Computed values

HSE06 hybrid DFT gives YZrF7 (space group P21/m) a theoretical smallest direct gap of 8.36 eV.
HSE06 hybrid DFT gives chalcopyrite copper gallium disulfide (space group I$\bar{4}$2d, tetragonal) a theoretical smallest direct gap of 2.15 eV. Experiment gives it a band gap of 2.4 eV (chalcopyrite).
HSE06 hybrid DFT predicts that O4 Se1 Te1 (space group P$\bar{4}$, tetragonal) has a theoretical smallest direct gap of 4.24 eV.
HSE06 hybrid DFT gives mercury aluminum selenide (HgAl$_2$Se$_4$) (space group Fd$\bar{3}$m, cubic) a theoretical smallest direct gap of 1.46 eV.
HSE06 hybrid DFT gives potassium silver bromide (K$_3$AgBr$_4$) (space group Pm$\bar{3}$m, cubic) a theoretical smallest direct gap of 3.50 eV.
GGA-PBE gives TlGeCl3 (space group R-3) a theoretical smallest direct gap of 3.90 eV.
HSE06 hybrid DFT gives Ba3 Ge1 O1 (space group P6$_3$/m, hexagonal) a theoretical smallest direct gap of 1.13 eV and a mass per unit volume of 5.32 g/cc. Measurements on Ba3 Ge1 O1 (Pnma) find an optical gap of 0.58 eV (at an unstated temperature, by diffuse reflectance, on a polycrystal).
HSE06 hybrid DFT predicts that magnesium ruthenium hydride (Mg$_2$RuH$_6$) (space group Fm$\bar{3}$m, cubic) has a theoretical smallest direct gap of 4.54 eV.
HSE06 hybrid DFT predicts that Ba(BrO$_3$)$_2$ (barium bromate) (space group Cm, monoclinic) has a theoretical smallest direct gap of 5.34 eV.
HSE06 hybrid DFT predicts that KHgAu5S4 (space group P2/m) has a theoretical smallest direct gap of 2.68 eV.
rev-vdW-DF2 predicts that SbAsTe3 (space group P-3m1) has a theoretical smallest direct gap of 0.30 eV.
r2SCAN+rVV10 predicts that Br4 Cl1 La1 O4 (space group P$\bar{1}$, triclinic) has a theoretical smallest direct gap of 1.42 eV.
r2SCAN+rVV10 gives Br1 I3 Sr2 (space group Pmc2$_1$, orthorhombic) a theoretical smallest direct gap of 4.26 eV.
HSE06 hybrid DFT gives lithium mercury gallium selenide (LiHg$_2$GaSe$_4$) (space group I$\bar{4}$, tetragonal) a theoretical smallest direct gap of 1.53 eV.
r2SCAN+D4 predicts that SbSeBr (antimony selenobromide) (space group Pnma, orthorhombic) has a theoretical smallest direct gap of 1.78 eV.
HSE06 hybrid DFT predicts that rubidium potassium selenide (RbKSe$_3$) (space group Cmc2$_1$, orthorhombic) has a theoretical smallest direct gap of 1.60 eV.
r2SCAN meta-GGA gives barium lead oxide (Ba$_2$PbO$_3$) (space group Cm, monoclinic) a theoretical smallest direct gap of 3.07 eV.
HSE06 hybrid DFT gives Cs2TiGe3O9 (space group P-6c2) a theoretical smallest direct gap of 4.78 eV.
HSE06 hybrid DFT gives potassium manganese antimonide (KMnSb) (space group P4/nmm, tetragonal) a theoretical smallest direct gap of 1.77 eV.
HSE06 hybrid DFT predicts that LiAg2GaF6 (space group Fm-3m) has a theoretical smallest direct gap of 4.67 eV.
HSE06 hybrid DFT predicts that lithium vanadium molybdenum oxide (LiVMo$_3$O$_{12}$) (space group Pm, monoclinic) has a theoretical smallest direct gap of 3.87 eV.
HSE06 hybrid DFT predicts that Cd1 Cl1 I1 (space group P3m1, trigonal) has a theoretical smallest direct gap of 3.05 eV.
HSE06 hybrid DFT gives half-Heusler ErAuSn (space group F-43m) (remark: 4f levels left out) a theoretical smallest direct gap of 1.49 eV.
HSE06 hybrid DFT predicts that MoOCl4 (space group I4) has a theoretical smallest direct gap of 2.39 eV.
HSE06 hybrid DFT predicts that Ca3H(BH4)2As (space group P21) has a theoretical smallest direct gap of 2.57 eV.
HSE06 hybrid DFT gives As2 Ga2 Na2 O7 (space group P$\bar{3}$, trigonal) a theoretical smallest direct gap of 5.45 eV.
HSE06 hybrid DFT gives B3 Dy3 K2 O10 (space group Cm, monoclinic) (remark: 4f levels left out) a theoretical smallest direct gap of 5.18 eV.
HSE06 hybrid DFT gives magnesium palladium chloride (MgPdCl$_5$) (space group P$\bar{1}$, triclinic) a theoretical smallest direct gap of 0.75 eV.
HSE06 hybrid DFT gives LiCuIn2S4 (space group I-4) a theoretical smallest direct gap of 2.07 eV, a mass per unit volume of 4.02 g/cc and a decomposition energy ΔE$_d$ (compound minus competing phases) of 3 meV per atom.
HSE06 hybrid DFT gives rubidium palladium selenide (RbPd$_2$Se$_3$) (space group P$\bar{3}$m1, trigonal) a theoretical smallest direct gap of 1.38 eV.
HSE06 hybrid DFT predicts that tin fluoride (SnF$_3$) (space group I4/mmm, tetragonal) has a theoretical smallest direct gap of 4.19 eV.
HSE06 hybrid DFT predicts that sodium cadmium antimonide (NaCdSb) (space group Pnma, orthorhombic) has a theoretical smallest direct gap of 0.61 eV.